Simulation summary

| compound | symmetry | method | remark | volume [Å³ per atom] | measured |
|---|---|---|---|---|---|
| ZrOS | P-4m2 | PBE | doubtful: it relaxed to a cell whose proportions differ from the given one's by over 8% | 21 | ZrOS (P213): volume 15.40 Å³/atom (diffraction) |